[r²SCAN+rVV10] tantalum(V) oxide (Ta2O5) [Pmmn]: calculated largest energy gap near the Fermi level = 2.833 eV, calculated energy of the lowest unoccupied state relative to the highest occupied state = 2.833 eV [experiment: Ta2O5 (phase not stated): band gap = 4.0 eV (approximate)]
[HSE06] Zn2SSe [Cm], neutral vacancy on the Zn sublattice (V_Zn) (site 2 of 6), simulation box of 24 atoms (remark: doubtful: the moment doesn't fit the electron count, so bands are partly filled on this k-mesh): calculated largest energy gap near the Fermi level = 2.144 eV, calculated energy of the lowest unoccupied state relative to the highest occupied state = 0.000 eV, net μ_spin per cell = 1 μ_B, largest on-site spin moment = 0.256 μ_B
[HISS] HgZn3Se3Te [P3m1]: calculated largest energy gap near the Fermi level = 0.516 eV, calculated energy of the lowest unoccupied state relative to the highest occupied state = 0.516 eV
[r2SCAN] YLuN2 [P-3m1], S substitutional on N (S_N) (next to 6 Y), 16.7% S doping: calculated largest energy gap near the Fermi level = 0.583 eV, calculated energy of the lowest unoccupied state relative to the highest occupied state = 0.000 eV
[DD-RSH-CAM] zircon-type lanthanum vanadate: calculated largest energy gap near the Fermi level = 6.043 eV, calculated energy of the lowest unoccupied state relative to the highest occupied state = 6.043 eV [experiment: LaVO4 (P21/c): optical gap = 3.4 eV (roughly, from a Tauc plot that assumes an indirect gap, at room temperature, by diffuse reflectance, on a polycrystal)]
[DD-RSH-CAM] YScIn2N4 [P21/m], La substituting for Y, 1 in 4: calculated largest energy gap near the Fermi level = 1.971 eV, calculated energy of the lowest unoccupied state relative to the highest occupied state = 1.971 eV
[HSE06] Cs2MgI4 [I4/mmm]: calculated largest energy gap near the Fermi level = 3.524 eV, calculated energy of the lowest unoccupied state relative to the highest occupied state = 3.524 eV
[HSE06] Zr2N2O [Immm], V substituting for Zr, under +3% of biaxial strain in the (100) plane (on the ordered crystal's own axes), 10% V (remark: doubtful): calculated largest energy gap near the Fermi level = 2.559 eV
[r2SCAN] Cs2NaLuAt6 [Fm-3m], neutral At vacancy, 30-atom cell: calculated largest energy gap near the Fermi level = 1.785 eV, calculated energy of the lowest unoccupied state relative to the highest occupied state = 0.603 eV
[optB88-vdW] β-Y2Si2O7 [C2/m], Ru substituting for Si, 1 in 6 (remark: doubtful): calculated largest energy gap near the Fermi level = 2.083 eV
[HSE06] Sc4GaAl3N8 [Cm], Mg substitutional on Sc (Mg_Sc) (site 4 of 4), 1 of 8 replaced: calculated largest energy gap near the Fermi level = 3.356 eV, calculated energy of the lowest unoccupied state relative to the highest occupied state = 0.000 eV
[r²SCAN+D3(BJ)-ATM] FrHClBr [Pm]: calculated largest energy gap near the Fermi level = 5.002 eV, calculated energy of the lowest unoccupied state relative to the highest occupied state = 5.002 eV